Compound, Space group, lab value, Functional, Remark, net magnetization [μB/atom]
RbSrAs, Pnma, -, r2SCAN+rVV10, -, 0.00
SrMgBi2, I4/mmm, -, r2SCAN+rVV10, -, 0.00
K2FeCuSb2, P-4m2, -, r2SCAN meta-GGA, -, 0.00
GeSiF8, P-43m, -, rev-vdW-DF2, -, 0.00
GdMgCu, P-62m, "saturation moment per atom = 2.433 μB (powder, 3 K, vibrating-sample magnetometry at 80 kOe)", r2SCAN meta-GGA, -, 2.67
tetragonal perovskite CsAgF3, -, -, GGA-PBE, -, 0.00
CaSO4 (calcium sulfate), P2_13, -, r2SCAN meta-GGA, -, 0.00
MgVMoO4, Imma, -, r2SCAN+U, -, 0.00
LiLuPtGa, F-43m, -, r2SCAN meta-GGA, -, 0.00
Ba3Ca3GaBi2, P-62m, -, r2SCAN meta-GGA, -, 0.11
La2NiMnO6 (lanthanum nickel manganite), I4/m, "La2NiMnO6 (B-site ordered monoclinic double perovskite, P21/c): saturation moment per atom = 0.425 μB (ceramic, 10 K, SQUID-VSM magnetometry)", GGA-PBE, -, 0.50
Rb2CrBr2Cl2, Cmce, -, r2SCAN+rVV10, the magnetic order is undecided, 0.57